With PBE, we obtain for Hf5N5S2 (space group C2/m) an atomic volume of 14 Å^3/atom.

With PBE+D3(BJ), we obtain for MoSeTe (space group P-3m1) an atomic volume of 22 Å^3/atom.

With PBE, we obtain for MgIn3 (space group I4/mmm) an atomic volume of 25 Å^3/atom.

With PET-MAD-S 1.6+D3(BJ) (machine-learned potential), we obtain for zirconium disulfide (space group P2_1/c) an atomic volume of 21 Å^3/atom.

Calculations on SnSi2CGe2 (space group Cm) with PBEsol yield an atomic volume of 19 Å^3/atom.

Calculations on tetragonal BaFe2As2 (space group I4/mmm) with PBE (remark: doubtful) yield an atomic volume of 20 Å^3/atom. Measurements on it find a volume of 20.43 Å³/atom (293 K, diffraction).

Calculations on FeNiSe2 (space group P-3m1) with PBE yield an atomic volume of 15 Å^3/atom.

Calculations on ilmenite CdSnO3 (space group R-3) with PBEsol yield an atomic volume of 13 Å^3/atom.

With r2SCAN, we obtain for ordered AlAs0.75P0.25 (space group P-43m) an atomic volume of 22 Å^3/atom.

Calculations on Na3I2Cl (space group C2/c) with SevenNet-0 (machine-learned potential) yield an atomic volume of 31 Å^3/atom.

Calculations on Al4GeO8 (space group C2/m) with SevenNet-l3i5 (machine-learned potential) yield an atomic volume of 10 Å^3/atom.

With LDA, we obtain for Hf2TiSnO8 (space group P2) an atomic volume of 13 Å^3/atom.

Calculations on Hf2TiC3 (space group P-3m1) with PBE yield an atomic volume of 12 Å^3/atom.

Calculations on Ga2AlSb3 (space group Imm2) with PET-OMAD-S (machine-learned potential) yield an atomic volume of 29 Å^3/atom.

Calculations on CaTiO2Te (space group P3m1) with MACE-MPA-0 (machine-learned potential) yield an atomic volume of 17 Å^3/atom.

With PET-MAD-S 1.6 (machine-learned potential), we obtain for Na2LiSc3N3Cl3 (space group Cm) an atomic volume of 15 Å^3/atom.

Calculations on orthorhombic magnesium silicon nitride with SevenNet-l3i5+D3(BJ) (machine-learned potential) yield an atomic volume of 11 Å^3/atom.

With r²SCAN+D3(BJ)-ATM, we obtain for mercury telluride (space group F-43m) an atomic volume of 35 Å^3/atom. Measurements on HgTe (F-43m) find a volume of 34.01 Å³/atom (diffraction).

With PBE, we obtain for ordered Hf0.5Zr0.5N (space group P4/mmm) an atomic volume of 12 Å^3/atom.

With PBE, we obtain for PbSnSSe (space group R3m) an atomic volume of 28 Å^3/atom.

Calculations on K2TaNbO6 (space group P4/mmm) with PBE yield an atomic volume of 13 Å^3/atom.

Calculations on Sn2CGe (space group P6_3mc) with PET-OMat-S (machine-learned potential) yield an atomic volume of 23 Å^3/atom.

Calculations on Ti3WCN (space group Imm2) with PBE yield an atomic volume of 13 Å^3/atom.

Calculations on GaLu2InO6 (space group R3) with PBEsol yield an atomic volume of 12 Å^3/atom.